Simulation summary

Al3PSb2 (Imm2)
functional: PBE0@PBE
calculated band gap: 2.18 eV

wurtzite gallium antimonide
functional: r2SCANh
calculated band gap: 0.89 eV
lab value: GaSb (P63mc): band gap = 0.84 eV (nanostructure, monochromated valence EELS onset)

RbCaYTe3 (Cmcm)
functional: r2SCANh
calculated band gap: 2.30 eV

ordered In0.5Ga0.5S, ultrathin sheet, double layer, interlayer rotation 180°, S at the In top site
functional: rVV10
calculated band gap: 1.41 eV

GeBrI, ultrathin sheet, double layer, interlayer rotation 180°, I at the Br top site
functional: hybrid DFT (HSE06)
calculated band gap: 2.65 eV

gallium telluride (GaTe), ultrathin sheet
functional: DFT (r2SCAN)
calculated band gap: 1.85 eV

Ga2AsP (P2/m), 1 + 1 superlattice
functional: HSE06@PBE
calculated band gap: 0.94 eV
lab value: Ga2AsP (alloy, F-43m): band gap = 2.0 eV (300 K)

H2CaCdO2Cl2 (P3m1), superlattice with a 3 + 3 repeat
functional: DFT (r2SCAN)
calculated band gap: 3.27 eV

AgPd (P3m1), superlattice with a 2 + 2 repeat
functional: SCAN
calculated band gap: 0.00 eV

W2ReMoSe8 (P-6m2), superlattice with a 1 + 1 repeat
functional: DFT (PBE)
calculated band gap: 0.00 eV

ordered Al0.5Ga0.5N (Pca21), superlattice with a 2 + 2 repeat
functional: HSE06@PBE
calculated band gap: 4.11 eV

Fe2MnCoB4 (Pm), superlattice with a 1 + 1 repeat
functional: DFT (PBEsol)
calculated band gap: 0.00 eV

Zr3CN (R-3)
functional: DFT (PBE)
calculated band gap: 0.00 eV

Cd2AsCl (P3m1)
functional: PW91
calculated band gap: 0.00 eV

In2PAs (P-4m2)
functional: DFT (PBEsol)
remark: doubtful: the gap is so narrow that the bands may be crossed or inverted
calculated band gap: 0.06 eV

NaBiTe2 (I41/amd)
functional: WC
calculated band gap: 0.37 eV

ordered Cd0.5Hg0.5S0.5Te0.5 (R3m)
functional: mBJ
calculated band gap: 0.55 eV

Sb2SeTe2, ultrathin sheet, bilayer, parallel stacking, Te over Sb
functional: r2SCAN+D3(BJ)
calculated band gap: 0.55 eV

molybdenum ditelluride (MoTe2), ultrathin sheet, double layer, interlayer rotation 180°, Te at the Mo top site
functional: HSE06@PBE
calculated band gap: 1.39 eV

Co2Pt3Ni3 (Pmmm)
functional: DFT (PBE)
calculated band gap: 0.00 eV

ordered W0.5Mo0.5S2 (P-6m2)
functional: PBE0
calculated band gap: 2.19 eV
lab value: W0.5Mo0.5S2 (alloy, P63/mmc): band gap = 1.4 eV (photoluminescence at ambient conditions)

α-germanium telluride (R3m)
functional: DFT (PBEsol)
calculated band gap: 0.40 eV
lab value: optical gap = 0.8 eV (crystalline, approximate absorption edge, probably Burstein-shifted above the true gap)

MnCrN2F2 (Cmmm), superlattice with a 1 + 1 repeat
functional: PBEsol+U
calculated band gap: 0.00 eV

ordered ZnS0.5Se0.5 (P-4m2)
functional: HSE06@PBE
calculated band gap: 2.76 eV

molybdenum disulfide (MoS2), ultrathin sheet, two monolayers stacked with a 180° twist, sulfur over hollow sites
functional: HSE03
calculated band gap: 1.68 eV

Ag2CuSn (Pm)
functional: DFT (LDA)
calculated band gap: 0.00 eV

anatase titanium dioxide
functional: GW (G0W0@PBE)
calculated band gap: 3.58 eV
lab value: band gap = 3.2 eV (anatase, bulk value)

MoSSe, ultrathin sheet, bilayer, 0° twist, S at the hollow site
functional: DFT (r2SCAN)
calculated band gap: 0.86 eV

ZrAlFe4 (F-43m), superlattice with a 1 + 1 repeat
functional: DFT (PBE)
calculated band gap: 0.00 eV

ordered Sn0.5Ge0.5O2 (P-421m), superlattice with a 2 + 2 repeat
functional: DFT (PBEsol)
remark: doubtful
calculated band gap: 0.99 eV

HfSe2, sheet, two layers, parallel, Se over Se
functional: PBE+D3(BJ)
calculated band gap: 0.40 eV

Bi2S3, sheet, two layers, parallel, S over Bi
functional: HSE06+D3(BJ)
calculated band gap: 1.42 eV